Calculated properties

Experiment gives unstrained AlP (F-43m) a band gap of 2.45 eV (300 K, indirect absorption edge). Within r2SCAN, wurtzite AlP (P6₃mc) (-2.4% biaxial strain in the (11-20) plane) is found to have a computed band gap of 1.79 eV.